First-principles data

## Ni7Si4 (P-6m2)
MACE-MPA-0 (machine-learned potential) results
isotropic shear modulus μ (Hill approximation): 60.67 GPa
isotropic Young's modulus in the Voigt–Reuss–Hill (VRH) scheme: 163.6 GPa
C11: 298.5 GPa
C12: 197.8 GPa
C13: 89.24 GPa
C33: 287.7 GPa

## Sn2SiN4 (Fd-3m)
PBEsol results
isotropic shear modulus μ (Hill approximation): 145.7 GPa
isotropic Young's modulus in the Voigt–Reuss–Hill (VRH) scheme: 357.3 GPa
C11: 373.9 GPa
C12: 139.3 GPa
C44: 168.5 GPa

## stannite CZSiS
MACE-MPA-0 (machine-learned potential) results
isotropic shear modulus μ (Hill approximation): 32.72 GPa
isotropic Young's modulus in the Voigt–Reuss–Hill (VRH) scheme: 86.13 GPa
C11: 106.4 GPa
C12: 67.57 GPa
C13: 64.27 GPa
C33: 99.35 GPa

## anatase-type tin(IV) oxide
PET-OMAD-S (machine-learned potential) results
isotropic shear modulus μ (Hill approximation): 44.81 GPa
isotropic Young's modulus in the Voigt–Reuss–Hill (VRH) scheme: 122.3 GPa
VRH Poisson's ratio: 0.365
longitudinal acoustic velocity (polycrystalline average): 5.891 km/s
polycrystalline transverse sound velocity: 2.715 km/s
elastic Debye temperature θD: 380.4 K
observed: SnO2 (P42/mnm): shear modulus = 101 GPa (single crystal, Voigt-Reuss-Hill average of ultrasonic elastic constants), Young's modulus = 262 GPa (single crystal, Voigt-Reuss-Hill average of ultrasonic elastic constants), Poisson's ratio = 0.29 (298 K); SnO2 (cassiterite, P42/mnm): transverse speed of sound = 3.4 km/s; SnO2 (rutile, P42/mnm): longitudinal speed of sound = 7.02 km/s, Debye temperature = 563 K

## InGaPSb (Pmm2), using the InGaPAs cell parameters
PET-OMat-S (machine-learned potential) results
isotropic shear modulus μ (Hill approximation): 24.74 GPa
isotropic Young's modulus in the Voigt–Reuss–Hill (VRH) scheme: 67.51 GPa

## Cd2ZnO3 (Immm)
MACE-MPA-0 (machine-learned potential) results
isotropic shear modulus μ (Hill approximation): 47.36 GPa
isotropic Young's modulus in the Voigt–Reuss–Hill (VRH) scheme: 127.3 GPa

## zinc-blende GaAs (F-43m)
Tersoff (force field) results
isotropic shear modulus μ (Hill approximation): 38.61 GPa
isotropic Young's modulus in the Voigt–Reuss–Hill (VRH) scheme: 98.58 GPa
C11: 123.9 GPa
C12: 48.31 GPa
C44: 39.18 GPa
observed: shear modulus = 48.8 GPa (zincblende, isotropic polycrystal average), Young's modulus = 116 GPa, C11 = 118.77 GPa (zincblende, single crystal, 298 K, adiabatic), C12 = 53 GPa, C44 = 59.4 GPa (at room temperature, on a single crystal)

## NaCl-type cadmium monosulfide
PBEsol results
isotropic shear modulus μ (Hill approximation): 38.46 GPa
isotropic Young's modulus in the Voigt–Reuss–Hill (VRH) scheme: 100.3 GPa
C11: 145.7 GPa
C12: 55.23 GPa
C44: 34.51 GPa
VRH Poisson's ratio: 0.304
observed: CdS (P63mc): Poisson's ratio = 0.364 (isotropic average of measured elastic constants); CdS (hexagonal, P63mc): shear modulus = 15 GPa (polycrystal, 293 K), Young's modulus = 42 GPa (293 K, polycrystal average from single-crystal data)